DFT results

orthorhombic Mn3 N1 P1 [Cmcm], ferromagnetic (100) planes stacked antiferromagnetically; r2SCAN+rVV10; mean atomic volume 11.8 Å³ per atom
hexagonal C1 Mn2 Sb1 [P6₃/mmc]; r2SCAN+SOC; theoretical E_g 0.00 eV
ScRuAl5 [P4/mmm]; PET-OMat-S (machine-learned potential); mean atomic volume 17.2 Å³ per atom
cubic Co1 Pd7 [Fm-3m], lattice parameters set to CoFe₇ values; HSE06 hybrid DFT; K_0 368 GPa
rhombohedral Ag1 As1 Ni2 O6 [R3], ferromagnetic (10-11) planes stacked antiferromagnetically; DFT (PBEsol); mean atomic volume 10.1 Å³ per atom
monoclinic O4 Ru1 Ti1 [C2/m]; r2SCAN meta-GGA; mean atomic volume 12.4 Å³ per atom
tetragonal Co1 Ge2 Ni2 Ti1 [P4mm], lattice parameters set to TiPdNi₂Ge₂ values; PBEsol+DMFT; long-time d-shell moment in the paramagnet (maximum over sites) 0.937 μB; max. instantaneous d moment 1.638 μB; quasiparticle mass renormalisation 1.816
triclinic C₄H₅BrClN₃ [P-1], +4.5% equibiaxial strain in (001), other strain components zero; r2SCAN+D3(BJ) (remark: doubtful); conduction-band effective mass 3.80 m_0
rhombohedral Be1 Cd6 Se7 [R3]; GLLB-SC; directionally averaged hole effective mass (harmonic mean) 0.286 m_0
trigonal As1 P1 Zn1 [P3m1]; HSE06 hybrid DFT; formation energy 0.16 eV atom⁻¹
Fe6PtPdIr2 [P4mm]; MACE-MPA-0 (machine-learned potential) (remark: not the ground state); formation energy -0.04 eV atom⁻¹
triclinic Cu1 Mn1 O2 [P-1], ε_biax = +2% in the (001) plane; DFT-LDA; largest on-site spin moment 3.800 μB; vs expt.: unstrained Cu1 Mn1 O2 (triclinic low-temperature crednerite (C-1 setting), P-1): ordered moment 3.03 μB (for Mn, 4 K, neutron powder diffraction)
rhombohedral Mn2 O6 Sn1 Zn1 [R3], ferromagnetic (0001) planes stacked antiferromagnetically; HSE06 hybrid DFT; theoretical E_g 2.18 eV
monoclinic N8 Si5 Sn1 [Pm], sheared by +2.25% between the [010] and [001] axes; PET-OMat-S (machine-learned potential); elastic strain energy 1.668 meV per atom; shear stress component 2.017 GPa
monoclinic B2 Ge2 H12 N2 [P2₁/c]; BEEF-vdW (remark: doubtful); directionally averaged hole effective mass (harmonic mean) 3.021 m_0
trigonal Hf3 N6 Ru1 Ta2 [P3m1]; SevenNet-l3i5 (machine-learned potential); lowest optical phonon frequency at Γ (imaginary shown as negative) 16.67 cm-1
trigonal C5 Nb1 Si3 Ti1 [P3m1], [0001] axis strained uniaxially by -0.5%; r2SCAN meta-GGA; length of lattice vector a 3.187 Å; c-axis lattice parameter 13.24 Å; ρ 4.064 g/cc; nearest-neighbor distance averaged over all atoms 1.927 Å; minimum first-shell distance around Nb 2.017 Å; longest Nb bond length in the first coordination shell 2.165 Å
cubic Hg4 S1 Te3 [P-43m]; Stillinger-Weber (force field) (remark: without LO-TO splitting); highest Γ-point phonon frequency 321 cm-1
tetragonal As1 Sc1 Te1 [P4/nmm]; HISS; N(E) within ~0.2 eV of E_F 0.299 states/eV per atom
tetragonal Al4 Ga1 N5 [I-4m2]; HSE12; theoretical smallest direct gap 5.014 eV
tetragonal Ag1 Au8 [I4/mmm]; DFT (PBEsol); formation energy -0.02 eV atom⁻¹
trigonal C1 Mo2 N3 Ta2 [P3m1]; DFT (PBEsol); theoretical E_g 0.00 eV
orthorhombic Ba1 O8 Sr3 [Fmmm], [001] axis strained uniaxially by -3%; HSE06 hybrid DFT; theoretical smallest direct gap 4.205 eV; elastic strain energy 9.020 meV per atom; stress along the uniaxial loading direction (positive for tension) -6.193 GPa
monoclinic Ge1 Te3 Tl1 [P2₁/m]; DFT (PBEsol) (remark: doubtful: the cell's symmetry or starting geometry may have kept it from a lower structure); mean atomic volume 29.3 Å³ per atom
tetragonal B1 O1 Sb1 V1 [P4/nmm], lattice parameters set to VBAsO values; r2SCAN meta-GGA; N(E) within ~0.2 eV of E_F 0.476 states/eV per atom; near-E_F spin polarization 42.62 %; largest on-site spin moment 2.227 μB
rhombohedral Cd1 F3 Na1 [R3c], [11-20] axis strained uniaxially by -2%; SevenNet-l3i5 (machine-learned potential); elastic strain energy 0.963 meV per atom; stress along the uniaxial loading direction (positive for tension) -0.997 GPa
tetragonal Al1 Cu1 Ga4 Te8 [P-42m], [001] axis strained uniaxially by -1.5%; Hartree-Fock; E_onset (α = 10 μm⁻¹) 6.396 eV; reflectivity at 589 nm 14.77 %; index of refraction at 589 nm 2.249; absorption index k at 589 nm 0.000; index of refraction at 193 nm 3.149; absorption index k at 193 nm 0.178
orthorhombic Cd2 Mg2 S2 Se1 Te1 [Amm2]; DFT-LDA; conduction-band effective mass 0.15 m_0
B19 TiPt [Pmma]; r2SCAN+rVV10; N(E) within ~0.2 eV of E_F 0.869 states/eV per atom; mean magnitude of the group velocity on the Fermi surface 3.607 10⁵ m/s
rhombohedral Mo9 Sc1 Y2 [R-3m]; SevenNet-0 (machine-learned potential); mean atomic volume 19.0 Å³ per atom
tetragonal Co1 Ni2 Pb1 [P4/mmm]; v2-sregTM; N(E) within ~0.2 eV of E_F 0.524 states/eV per atom; mean magnitude of the group velocity on the Fermi surface 2.433 10⁵ m/s; near-E_F spin polarization -52.15 %; largest on-site spin moment 0.988 μB
triclinic As2 Cd1 Mg2 O8 [P-1]; AM05 (remark: doubtful: it includes the strain energy of another functional's geometry); formation energy -1.62 eV atom⁻¹